First-principles data

formula  space group  system  theory  result  experiment
InSnS₂  R-3m, no. 166  -  DFT-PBEsol  energy of formation -0.4 eV/atom  -
LiBaC₁₂  P6/mmm, no. 191  -  DFT (r2SCAN)  net moment 0.0 μB/atom  -
CaPt₂Be₂  I4/mmm, no. 139  -  DFT (r2SCAN)  energy of formation -0.8 eV/atom  -
Zr₂Nb₄In  P4/nmm, no. 129  -  linear response in r2SCAN  electron-phonon coupling λ 1.20  -
CuGaSi₂As₄  I-4, no. 82  -  DFT (r2SCAN)  density 4.83 g/cm³; energy above competing phases -13 meV/atom; cohesive energy 3.65 eV/atom  -
WTcSiP  Pmm2, no. 25  spin-orbit: if heavy  the bands' velocities (r2SCAN, with PBEsol's spin-orbit correction)  plasma energy in r2SCAN, with any correction for spin-orbit coupling 4.67 eV  -
Cs₄ZnPbBi₂Te₂  Pccm, no. 49  -  hybrid DFT (HSE06)  calculated band gap 0.7 eV  -
HfTeS  C2/m, no. 12  temperature: 600, bands: hse06, doping: 20  Boltzmann transport in two models of scattering (r2SCAN's bands fitted to HSE06's, with spin-orbit coupling)  two-signed Seebeck coefficient at 600 K 33 μV/K  -
TaP  P-6m2  -  a learned potential, harmonic, on a structure that the potential relaxed and DFT didn't  lowest optical phonon at Γ (negative if imaginary) by a learned potential 341 cm⁻¹; highest phonon at Γ without the LO shift by a learned potential 371 cm⁻¹; lowest phonon among the waves that double the cell (negative if imaginary) by a learned potential 107 cm⁻¹; most imaginary phonon (negative, or 0 if there is none) by a learned potential 0 cm⁻¹; top of the phonon spectrum by a learned potential 418 cm⁻¹; mean phonon frequency by a learned potential 259 cm⁻¹  TaP (I41md): highest zone-centre phonon 411 cm⁻¹ (single crystal, Raman at room temperature)
Sc₂MgTiB₄N₂  R3m, no. 160  -  DFT (r2SCAN)  volume 10 Å³/atom  -
Ba₃Zn₂Ga₄  Cmmm, no. 65  -  DFT (r2SCAN)  density 5.27 g/cm³; cohesive energy 2.70 eV/atom; states at Fermi level 0.63 per eV per atom  -
V₃RhN  Pm-3m, no. 221  -  DFT (r2SCAN)  volume 12 Å³/atom  -